First-principles data

Task: estimate the r2SCAN+SOC result for the (101̄0) surface plane of Ti₃Mo₃Ge₂Si (P6̄2m, No. 189) (slab thickness = 12.0 Å).
Answer: near-Fermi-level density of states (DOS, window half-width ≈ 0.2 eV) 0.712 states/eV per atom

Q: What does PBEsol give for the (11-20) surface of RbSmSe2 (R-3m) (4.3 Å film)?
A: The near-Fermi-level density of states (DOS, window half-width ≈ 0.2 eV) is 1.984 states/eV per atom, the spin polarization P close to the Fermi level is 99.99 % and the maximum local spin moment is 5.285 Bohr magnetons.

Task: estimate the PBEsol result for NbRh₂Zn (I4/mmm, No. 139).
Answer: near-Fermi-level density of states (DOS, window half-width ≈ 0.2 eV) 0.380 states/eV per atom, average vF 5.686 10⁵ m/s, VRH shear modulus G 82.62 GPa, Hill-averaged Young's modulus 221.5 GPa, elastic stiffness c11 289.8 GPa and elastic stiffness c12 187.8 GPa

Task: estimate the r2SCAN+D3(BJ)-ATM result for the (0001) surface plane of Pt₂Cu (P6₃/mmc, No. 194) (slab thickness = 6.6 Å) (remark: doubtful).
Answer: near-Fermi-level density of states (DOS, window half-width ≈ 0.2 eV) 1.141 states/eV per atom

Q: What does HSEsol give for a (100) thin film of CaSn₄Se₆ (thickness ≈ 9 Å, indices referred to the ordered cell, S substituted for the outermost Se)?
A: The near-Fermi-level density of states (DOS, window half-width ≈ 0.2 eV) is 0.377 states/eV per atom.

Q: What does HSEsol give for TiMoAl₂ (Imm2, No. 44)?
A: The near-Fermi-level density of states (DOS, window half-width ≈ 0.2 eV) is 0.456 states/eV per atom and the average vF is 3.687 10⁵ m/s.

Q: What does PBEsol give for the (001) surface of Pt2Ag5 (C2/m) (12.4 Å film)?
A: The near-Fermi-level density of states (DOS, window half-width ≈ 0.2 eV) is 0.384 states/eV per atom.

Q: What does HSE06 give for Y4PtZn2Al (R-3m)?
A: The near-Fermi-level density of states (DOS, window half-width ≈ 0.2 eV) is 0.410 states/eV per atom.

Q: What does r2SCAN+rVV10 give for the (112̄0) surface plane of CrMoCN (P3m1, No. 156) (slab thickness = 7.0 Å)?
A: The near-Fermi-level density of states (DOS, window half-width ≈ 0.2 eV) is 0.514 states/eV per atom.

Q: What does optB88-vdW give for the (110) surface plane of Nb₈In (I4/mmm, No. 139) (slab thickness = 20.8 Å)?
A: The near-Fermi-level density of states (DOS, window half-width ≈ 0.2 eV) is 1.132 states/eV per atom.

Task: estimate the LDA result for a 2D sheet of TiMnS₄ (P2/m, No. 10) (2 ML).
Answer: near-Fermi-level density of states (DOS, window half-width ≈ 0.2 eV) 0.288 states/eV per atom, spin polarization P close to the Fermi level -33.33 % and maximum local spin moment 2.600 Bohr magnetons

Q: What does HISS give for the (100) surface plane of Y₃InS (Cmcm, No. 63) (slab thickness = 5.8 Å)?
A: The near-Fermi-level density of states (DOS, window half-width ≈ 0.2 eV) is 0.667 states/eV per atom.

Q: What does LDA give for the (110) surface plane of Fe₂AlSi (P4/mmm, No. 123) (slab thickness = 3.9 Å)?
A: The near-Fermi-level density of states (DOS, window half-width ≈ 0.2 eV) is 0.945 states/eV per atom and the maximum local spin moment is 1.710 Bohr magnetons.

Q: What does LDA give for UCuSb₂ (P4/nmm, No. 129)?
A: The near-Fermi-level density of states (DOS, window half-width ≈ 0.2 eV) is 2.186 states/eV per atom, the spin polarization P close to the Fermi level is 83.22 % and the maximum local spin moment is 2.084 Bohr magnetons.

Q: What does PBEsol give for the (110) surface plane of Ca₂PdIn (P4/mmm, No. 123) (slab thickness = 7.4 Å)?
A: The near-Fermi-level density of states (DOS, window half-width ≈ 0.2 eV) is 0.767 states/eV per atom.

Q: What does r2SCAN+SOC give for the (010) surface of TaRhP (Pnma) (3.7 Å film)?
A: The near-Fermi-level density of states (DOS, window half-width ≈ 0.2 eV) is 0.514 states/eV per atom.

Task: estimate the v2-sregTM result for CeIrGe₃ (I4mm, No. 107).
Answer: near-Fermi-level density of states (DOS, window half-width ≈ 0.2 eV) 0.531 states/eV per atom, spin polarization P close to the Fermi level 41.55 % and maximum local spin moment 0.863 Bohr magnetons
As measured, it has an ordered moment of 0.62 μB (for Ce, 1.5 K, powder neutron diffraction).

Q: What does r2SCAN+rVV10 give for Zr₅Ru₄Ni (P4/mmm, No. 123)?
A: The near-Fermi-level density of states (DOS, window half-width ≈ 0.2 eV) is 0.582 states/eV per atom.

Q: What does PBEsol give for the (100) surface of Zn2Ga2Al3 (C2/m) (17.1 Å film)?
A: The near-Fermi-level density of states (DOS, window half-width ≈ 0.2 eV) is 0.365 states/eV per atom.

Q: What does r2SCAN give for the (100) surface of BaPd2GeAs (I4/mmm) (4.4 Å film)?
A: The near-Fermi-level density of states (DOS, window half-width ≈ 0.2 eV) is 0.953 states/eV per atom.

Task: estimate the r2SCAN result for the (112̄0) surface plane of LaRuCo₂ (R3m, No. 160) (slab thickness = 8.3 Å).
Answer: near-Fermi-level density of states (DOS, window half-width ≈ 0.2 eV) 0.695 states/eV per atom, spin polarization P close to the Fermi level -33.00 % and maximum local spin moment 2.067 Bohr magnetons

Q: What does PBEsol give for the (100) surface plane of Pd₂Au₆Al (C2/m, No. 12) (slab thickness = 21.1 Å)?
A: The near-Fermi-level density of states (DOS, window half-width ≈ 0.2 eV) is 0.316 states/eV per atom.

Task: estimate the PBEsol result for the (110) surface plane of TiV₅Mn₄ (P4/mmm, No. 123) (slab thickness = 8.1 Å).
Answer: near-Fermi-level density of states (DOS, window half-width ≈ 0.2 eV) 0.955 states/eV per atom

Task: estimate the HSE06 result for the (100) surface of Nb5W2 (I4/mmm) (6.4 Å film).
Answer: near-Fermi-level density of states (DOS, window half-width ≈ 0.2 eV) 0.886 states/eV per atom

Q: What does PBEsol give for the (101̄0) surface plane of Ca₂Ag (P6̄2m, No. 189) (slab thickness = 7.1 Å) (remark: doubtful)?
A: The near-Fermi-level density of states (DOS, window half-width ≈ 0.2 eV) is 0.907 states/eV per atom.

Task: estimate the r2SCAN result for the (100) surface plane of CaMg₂Zn₉ (C2/m, No. 12) (slab thickness = 4.2 Å) (remark: doubtful).
Answer: near-Fermi-level density of states (DOS, window half-width ≈ 0.2 eV) 0.447 states/eV per atom

Q: What does r2SCAN give for the (100) surface plane of Pt₂Ni₅Ga₂ (C2/m, No. 12) (slab thickness = 10.5 Å)?
A: The near-Fermi-level density of states (DOS, window half-width ≈ 0.2 eV) is 1.240 states/eV per atom.

Task: estimate the AM05 result for V₇Ge (I4/mmm, No. 139).
Answer: near-Fermi-level density of states (DOS, window half-width ≈ 0.2 eV) 1.379 states/eV per atom

Task: estimate the MGGAC result for the (100) surface of Zr2Rh2In (P4/mbm) (3.7 Å film).
Answer: near-Fermi-level density of states (DOS, window half-width ≈ 0.2 eV) 0.889 states/eV per atom

Task: estimate the HSE06 result for the (110) surface plane of Mn₂Fe₃Pd₃Ni₂ (P4mm, No. 99) (slab thickness = 3.8 Å) (remark: not the ground state).
Answer: near-Fermi-level density of states (DOS, window half-width ≈ 0.2 eV) 0.279 states/eV per atom, spin polarization P close to the Fermi level -40.53 % and maximum local spin moment 4.518 Bohr magnetons

Task: estimate the r2SCAN+D3(BJ)-ATM result for the (001) surface of RhPt8Pd2 (C2/m) (17.8 Å film).
Answer: near-Fermi-level density of states (DOS, window half-width ≈ 0.2 eV) 1.704 states/eV per atom

Q: What does r2SCAN give for the (110) surface plane of LuCrO₄ (I4₁/amd, No. 141) (slab thickness = 7.4 Å)?
A: The near-Fermi-level density of states (DOS, window half-width ≈ 0.2 eV) is 0.316 states/eV per atom, the spin polarization P close to the Fermi level is 100 % and the maximum local spin moment is 1.531 Bohr magnetons.